DFT results

formula, space group, measured, theory, volume [Å³/atom]
ZrN, P-62m, ZrN (Fm-3m): volume = 11.99 Å³/atom (diffraction), TM, 13